Calculated properties

tetragonal LiYS<sub>2</sub> (lithium yttrium sulfide) (I4<sub>1</sub>/amd, No. 141) (+0.8% biaxial strain in the (001) plane) was studied in SevenNet-l3i5 (machine-learned potential), where its energy relative to the unstrained structure equals 1.292 meV atom⁻¹ and its ⟨σ<sub>∥</sub>⟩ (tension positive) equals 1.224 GPa.

LaZn2Al2 (P4/mmm) was studied in DFT-PBEsol (remark: without LO-TO splitting), where its highest-frequency Γ mode without LO–TO splitting equals 304 1/cm.

Within PET-OMAD-S (machine-learned potential), rhombohedral Pb<sub>2</sub>Cd<sub>2</sub>S<sub>3</sub>Se (R-3m, No. 166) (remark: without LO-TO splitting) is found to have a highest-frequency Γ mode without LO–TO splitting of 231 1/cm.

cubic intermetallic LiZrPtGa (F-43m, No. 216) (+1.5% biaxial strain in the (001) plane) was studied in SCAN+rVV10, where its average volume per atom equals 15.5 Å^3/atom.

Within DFT-PBEsol, rhombohedral NaAsSe<sub>2</sub> (R-3m, No. 166) (remark: without LO-TO splitting) is found to have a highest-frequency Γ mode without LO–TO splitting of 228 1/cm.

RbK4AuSb2 (R-3m) was studied in DFT-PBEsol, where its direction-averaged hole mass m<sub>h</sub> (harmonic mean) equals 0.712 m0, its modulus of rigidity (Hill average) equals 6.09 GPa, its Hill Young's modulus E<sub>H</sub> equals 16.35 GPa, its second-order elastic constant C<sub>11</sub> equals 32.76 GPa and its second-order elastic constant C<sub>12</sub> equals 13.55 GPa.

NiAs-type aluminium phosphide (P6<sub>3</sub>/mmc, No. 194) (at 2 GPa) was studied in mBEEF, where its density of states within about 0.2 eV of the Fermi energy equals 0.104 states/eV per atom.

rhombohedral TlMnF<sub>6</sub> (thallium manganese fluoride) (R-3, No. 148) was studied in DFT-r2SCAN (remark: doubtful: two programs disagree under PBEsol), where its a-axis lattice constant equals 5.306 Å.

trigonal Sr<sub>3</sub>SSe<sub>2</sub> (P-3m1, No. 164) (-0.5% uniaxial strain along [1-100]) was studied in LAK, where its energy relative to the unstrained structure equals 0.215 meV atom⁻¹ and its uniaxial stress σ (positive in tension) equals -0.356 GPa.

Within DFT (LDA), Heusler MnCo<sub>2</sub>Sn is found to have a net magnetic moment μ of 1.25 μB/atom. In experiments on it, the saturation moment per atom is 1.27 μB (saturation magnetisation).

Within DFT-HSE06, tetragonal intermetallic Hf<sub>3</sub>Fe<sub>2</sub>Ni (P4/mmm, No. 123) is found to have a second-order elastic constant C<sub>33</sub> of 274.1 GPa, a second-order elastic constant C<sub>44</sub> of 87.57 GPa, a Voigt-Reuss-Hill Poisson ratio ν<sub>VRH</sub> of 0.276, a longitudinal wave velocity of the polycrystalline aggregate of 4.792 km/s, a transverse acoustic velocity v<sub>T</sub> in polycrystalline form of 2.665 km/s and a Θ<sub>D</sub> (elastic) of 353.8 K.

Within DFT-PBEsol, CaCdAsH (P63mc) (+1% uniaxial strain along [11-20]) (remark: doubtful) is found to have a mean clamped-ion dielectric constant of 9.694 and a polarization-averaged long-wavelength refractive index of 3.113.

tetragonal Cd<sub>2</sub>SnSiAs<sub>4</sub> (I-42m, No. 121) was studied in DFT-r2SCAN (remark: without LO-TO splitting), where its highest-frequency Γ mode without LO–TO splitting equals 390 1/cm.

PtAlSn (F-43m) was studied in DFT (LDA), where its Θ<sub>D</sub> (elastic) equals 245.4 K.

trigonal Hf<sub>2</sub>SnS<sub>3</sub>Se<sub>3</sub> (P3m1, No. 156) (-1.5% biaxial strain in the (0001) plane) was studied in vdW-DF-C09, where its average volume per atom equals 22.4 Å^3/atom.

cubic CuAl<sub>5</sub>O<sub>8</sub> (copper aluminum oxide) (F-43m, No. 216) was studied in DFT-HSE06, where its K<sub>0</sub> equals 212 GPa.

Within DFT (LDA), LaYCN2O2 (P3m1) is found to have a min. optical phonon freq. at Γ (imag. as negative) of 106.8 1/cm.

Within DFT-HSE06, orthorhombic Mg<sub>5</sub>Se<sub>3</sub>Te<sub>2</sub> (Imm2, No. 44) (remark: without LO-TO splitting) is found to have a highest-frequency Γ mode without LO–TO splitting of 303 1/cm.

2H delafossite copper gallium oxide was studied in DFT-r2SCAN, where its density equals 6.254 g/cm^3, its mean NN distance equals 1.890 Å, its a-axis lattice constant equals 2.973 Å, its c equals 11.46 Å and its minimum distance from Cu to any other atom equals 1.856 Å. Measurements on CuGaO2 (R-3m) find a density of 6.034 g/cm³ (X-ray).

InRbF2Cl2 (P4/mmm) was studied in DFT-HSE06, where its calculated band gap equals 4.87 eV.

rhombohedral In<sub>5</sub>AsSb<sub>4</sub> (R3m, No. 160) was studied in DFT-r2SCAN, where its density equals 5.571 g/cm^3, its mean NN distance equals 2.778 Å, its a-axis lattice constant equals 4.576 Å, its c equals 56.02 Å and its ⟨d<sub>NN</sub>⟩ (In site, 4-fold coordination) equals 2.803 Å.

Within MACE-MPA-0+D3(BJ) (machine-learned potential), triclinic AlIn<sub>3</sub>P<sub>2</sub>AsSb (P1, No. 1) (+2% uniaxial strain along [010]) is found to have an average volume per atom of 26.9 Å^3/atom.

cubic intermetallic BaPt<sub>4</sub>Cd (F-43m, No. 216) (+1% biaxial strain in the (001) plane) was studied in DFT-HSE06, where its calculated band gap equals 0.00 eV.

Cu3AlNi2 (P3m1) (on the lattice of Ru3AlNi2) was studied in DFT (LDA), where its net magnetic moment μ equals 0.07 μB/atom.

Within OFR2, cubic HfO<sub>2</sub> (hafnia) (Pa-3, No. 205) is found to have an E<sub>form</sub> of -3.54 eV per atom. In experiments on HfO2 (monoclinic, P21/c), the formation enthalpy is -1144.7 kJ/mol (298 K).

Within DFT (LDA), monoclinic Sn<sub>3</sub>Ge<sub>3</sub>Se<sub>2</sub>S<sub>2</sub>Te<sub>2</sub> (Cm, No. 8) (remark: doubtful: it includes the strain energy of another functional's geometry) is found to have an E<sub>form</sub> of -0.30 eV per atom.

monoclinic KNaH<sub>4</sub>N<sub>2</sub> (Pm, No. 6) was studied in PBEsol+D3(BJ) (remark: doubtful: it includes the strain energy of another functional's geometry), where its E<sub>form</sub> equals -0.44 eV per atom.

trigonal MgZn<sub>3</sub>Se<sub>3</sub>Te (P3m1, No. 156) was studied in MS1, where its electron effective mass equals 0.14 m0.

Within r2SCAN+rVV10, HgTe (P42/mnm) (+1.5% biaxial strain in the (001) plane, other dimensions held) is found to have an energy relative to the unstrained structure of 3.846 meV atom⁻¹ and a ⟨σ<sub>∥</sub>⟩ (tension positive) of 1.092 GPa.

Within TASK, cubic intermetallic InMgBi (F-43m, No. 216) (at 3 GPa) is found to have a density of states within about 0.2 eV of the Fermi energy of 0.276 states/eV per atom and an average Fermi velocity of 7.343 10⁵ m/s.

trigonal intermetallic Ta<sub>2</sub>TiCo<sub>9</sub> (P-3m1, No. 164) (+1.5% biaxial strain in the (0001) plane) was studied in EAM (force field), where its average volume per atom equals 12.7 Å^3/atom.

Within DFT-HSE06, orthorhombic Sc<sub>2</sub>AlN<sub>3</sub> (scandium aluminum nitride) (Immm, No. 71) is found to have an a-axis lattice constant of 3.066 Å, a b-axis length of 4.433 Å, a c of 9.186 Å, a density of 4.227 g/cm^3, a mean NN distance of 2.128 Å and a minimum first-shell coordination distance d<sub>min</sub> of Al of 2.094 Å.